crystal, space group, system, method, remark, result, lab value
tetragonal Cs₂TeCl₄Br₂, #139, -, WC, -, mean electron effective mass 0.50 electron masses, -
monoclinic Al₃PAsSb, #8, shear strain of +6.75% between the [010] and [001] directions, r2SCAN+SOC, -, theoretical smallest direct gap 1.014 eV, -
rhombohedral Al₅Ga₂As₂Sb₅, #160, -, revTPSS, doubtful: it includes the strain energy of another functional's geometry, formation energy -0.2 eV per atom, -
tetragonal AgPt₂Hf, #123, -, DFT (PBEsol), -, density of states within about 0.2 eV of the Fermi level 0.258 states/eV per atom; mean Fermi velocity 7.558 10⁵ m/s; shear modulus (Hill average) 68.67 GPa; Young's modulus (Hill average) 184.9 GPa; elastic constant C11 251.2 GPa; elastic constant C12 210.0 GPa, -
trigonal Hg₂Cd₂Se₃Te, #156, -, N12-SX, doubtful: the gap is so narrow that the bands may be inverted, hole mass (harmonic mean over directions) 0.095 m_e, -
triclinic Al₂MgSeSTe₂, #1, -, r2SCAN meta-GGA, -, density 3.726 g/cm³; mean distance to the nearest neighbour 2.423 Å; lattice constant a 5.893 Å; lattice constant b 6.116 Å; lattice constant c 6.881 Å; mean distance from the Al site to its 4 nearest neighbours 2.480 Å, -
tetragonal PtPdFe₂, #119, -, SevenNet-l3i5 (machine-learned potential), -, volume 14 Å³ per atom, -
orthorhombic Cr₂MgO₅, #63, keeping the MgV₂O₅ lattice, HISS, -, theoretical band gap 0.0 eV, -
trigonal Mn₂LaO₆, #162, -, DFT (PBEsol), -, formation energy -2.2 eV per atom, -
rocksalt CaTe, -, -, SOGGA, -, volume 31 Å³ per atom, volume 31.93 Å³/atom (diffraction)
cubic AlPtIrMn, #216, -, DFT (PBEsol), -, lowest optical phonon at the zone centre (negative if imaginary) 124.1 cm⁻¹, -
tetragonal AuKC₂, #131, -, HISS, -, theoretical smallest direct gap 3.212 eV, -